Within DFT-PBEsol, the (010) surface of CuMoO4-III (space group P-1) (4.8 Å film) (remark: not the ground state; doubtful: the gap is so narrow that the bands may be crossed or inverted) is found to have a theoretical smallest direct gap of 0.244 eV.

Within BEEF-vdW, the (112̄0) surface of strontium nickel hydride (SrNiH₆) (space group R3̄m) (t_film = 7.0 Å) is found to have a theoretical smallest direct gap of 1.890 eV.

Within HISS, a sheet of GaSe2 (space group P-1) (4 layers) is found to have a theoretical smallest direct gap of 1.737 eV and a hole mass (harmonic mean over directions) of 1.897 m_e.

The (010) surface of lithium cadmium indium selenide (LiCdInSe₃) (space group Cm) (t_film = 6.3 Å) was studied in DFT-HSE06, where its theoretical smallest direct gap equals 2.537 eV.

The (110) surface of silver indium hafnium sulfide (AgInHfS₃) (space group Cmcm) (t_film = 3.5 Å) was studied in DFT-HSE06, where its theoretical smallest direct gap equals 0.803 eV.

2H-cadmium iodide (space group P3̄m1) was studied in PBE0@PBE, where its theoretical smallest direct gap equals 4.237 eV. When CdI2 (P63mc) is measured, the smallest direct gap is 3.8 eV (at an unstated temperature, by optical reflectivity, on a single crystal).

Within HSE06+D3, LuInI6 (space group C2) is found to have a theoretical smallest direct gap of 2.674 eV and a hole mass (harmonic mean over directions) of 1.128 m_e.

Within DFT (LDA), PtGeTe (space group Pca2₁) (remark: doubtful: the gap is so narrow that the bands may be crossed or inverted) is found to have a theoretical smallest direct gap of 0.495 eV.

GeSc₂Te₄(100) (space group I4̄m2) (t_film = 8.8 Å) was studied in DFT-HSE06, where its theoretical smallest direct gap equals 1.173 eV.

sodium lithium zinc selenide (NaLiZnSe₂) (space group C2/m) was studied in PBEsol+D3(BJ), where its theoretical smallest direct gap equals 1.663 eV.

The (100) surface of barium hafnium selenide (Ba₂HfSe₄) (space group I4/mmm) (t_film = 7.7 Å) was studied in DFT-r2SCAN, where its theoretical smallest direct gap equals 1.404 eV.

Within GAM, double perovskite calcium magnesium tungstate is found to have a theoretical smallest direct gap of 3.593 eV.

Within HISS+SOC, the (001) surface of rubidium sodium gold oxide (RbNa₂AuO₂) (space group Pnnm) (t_film = 10.1 Å) is found to have a theoretical smallest direct gap of 2.431 eV.

zirconium tetrafluoride (ZrF₄) (space group P2₁/c) was studied in DFT-HSE06, where its theoretical smallest direct gap equals 7.857 eV.

A 2D slab of ZrP₂O₆F₂ (space group P3̄m1) (2 ML) was studied in HSE06+D3, where its theoretical smallest direct gap equals 6.131 eV.

Within DFT-HSE06, LaTaN₂O(010) (space group P2₁/m) (t_film = 5.8 Å) is found to have a theoretical smallest direct gap of 3.385 eV. In experiments on bulk LaTaN2O (alloy, Imma), the band gap is 2.0 eV (optical measurement).